Relaxed structures from a DFT study of N on F's site in YOF (R-3m)

They can include metastable forms and reference structures, such as a clean host or a free molecule. Learned potentials proposed many of the starting structures, and made any amorphous part.

A periodic cell (F21NO22Y22, charge +1, atomic moments summing to 0.7 μB), relaxed in r2SCAN with forces of up to 0.57 eV/Å left:
66
Lattice="7.5924 -6.5752 0 -7.5924 -2.1917 6.2998 -1.8981 -7.6711 -6.2998" pbc="T T T"
F -0.022 -8.764 -5.635
Y 3.771 -13.124 -4.572
Y -1.877 -9.853 -4.568
Y 1.884 -9.866 -4.568
O 0 -10.945 -4.01
O 3.795 -10.94 -4.027
O -1.927 -7.668 -4.022
O 1.785 -7.704 -3.993
O -0.031 -13.127 -2.312
O -1.887 -9.851 -2.284
O 1.903 -9.863 -2.279
O -5.671 -9.826 -2.268
O 5.692 -9.818 -2.317
O -3.795 -6.529 -2.324
O -0.031 -6.529 -2.324
Y -1.909 -7.673 -1.799
Y -5.705 -7.634 -1.758
Y 0.01 -4.367 -1.752
Y -3.788 -10.916 -1.69
Y -0.004 -10.939 -1.722
Y 3.783 -10.933 -1.74
Y 1.875 -7.656 -1.74
Y 5.696 -7.64 -1.673
F 1.908 -12.051 -0.68
F -5.697 -12.039 -0.685
F -1.891 -12.024 -0.655
F -7.612 -8.75 -0.7
F 0.029 -8.65 -0.704
F 3.809 -8.728 -0.704
F -3.819 -8.637 -0.697
F 1.88 -5.482 -0.684
F -0.006 -2.164 -0.705
F -1.895 -5.701 -0.539
F -3.741 -4.33 0.649
F -1.92 -14.231 0.673
F -3.827 -10.916 0.708
F 0.045 -10.915 0.698
F -5.77 -7.659 0.69
F 1.976 -7.661 0.693
F 5.7 -7.657 0.656
F 3.792 -4.373 0.657
F -0.019 -4.332 0.66
N -1.901 -8.951 1.125
Y -1.903 -12.121 1.694
Y -7.649 -8.757 1.718
Y -4.039 -8.719 1.718
Y 0.241 -8.722 1.722
Y -5.688 -5.458 1.721
Y 1.905 -5.436 1.712
Y 3.853 -8.742 1.751
Y -1.897 -5.382 1.77
O -1.881 -9.809 2.215
O -3.764 -6.558 2.223
O -0.023 -6.555 2.219
O 2.019 -9.892 2.316
O -7.607 -6.553 2.269
O 3.794 -6.545 2.287
O -1.873 -3.248 2.32
O -3.803 -8.754 3.98
O 0.015 -8.76 3.983
O -5.688 -5.498 3.998
O -1.89 -5.446 4.025
Y -3.785 -6.563 4.546
Y -0.002 -6.571 4.539
Y -5.665 -3.283 4.584
F -1.898 -7.667 5.596
